| Crystal | Symmetry | Method | Result | measured |
|---|---|---|---|---|
| Sr(NO3)2 | Pa-3, cubic | B3LYP | C33 37.2 GPa; C44 12.5 GPa; C66 12.5 GPa | C44 14.32 GPa (single crystal) |
| Heusler Ni2HfAl | Fm-3m, cubic | r2SCAN-L | formation enthalpy -0.6 eV per atom | formation enthalpy -0.6032 eV/atom (high-temperature direct synthesis calorimetry) |